[r2SCAN] tetragonal Tl24CaHg7Br40 (space group I-4m2, no. 119), (110) surface: surface energy σ = 0.1 J/m^2
[r2SCAN] AgAsS (space group Pnma): crystal density = 5.08 g cm⁻³, decomposition energy ΔEd (compound minus competing phases) = 17 meV atom⁻¹, atomisation energy per atom = 3.02 eV atom⁻¹
[r²SCAN+rVV10] NaGaTe2 (space group I4/mcm): calculated Eg^dir = 0.63 eV
[an optimally tuned hybrid (PBE-based)] orthorhombic Ca2BiVO6 (space group Cmc21, no. 36): tuned short-range exact-exchange mixing parameter = 22.3 %, ⟨r²⟩ − ⟨r⟩² of the Wannier function used for tuning = 1.09 Å²
[HSE06] tetragonal ordered Hg0.8Cd0.2Te0.2Se0.8 (space group I-4, no. 82) (remark: without spin-orbit coupling): calculated VBM–CBM gap = 0.1 eV
[r²SCAN+rVV10] NaRhSe2 (space group P-3m1): crystal density = 5.86 g cm⁻³, decomposition energy ΔEd (compound minus competing phases) = -49 meV atom⁻¹, atomisation energy per atom = 3.93 eV atom⁻¹
[r²SCAN+rVV10] orthorhombic CeHf2N4 (space group Cmcm, no. 63): total magnetic moment per atom = 0.0 μB per atom
[HSE06] rhombohedral BiInSe3 (space group R3m, no. 160): calculated VBM–CBM gap = 1.2 eV; vs measured: BiInSe3 (alloy, R-3m): band gap 0.85 eV (film, optical)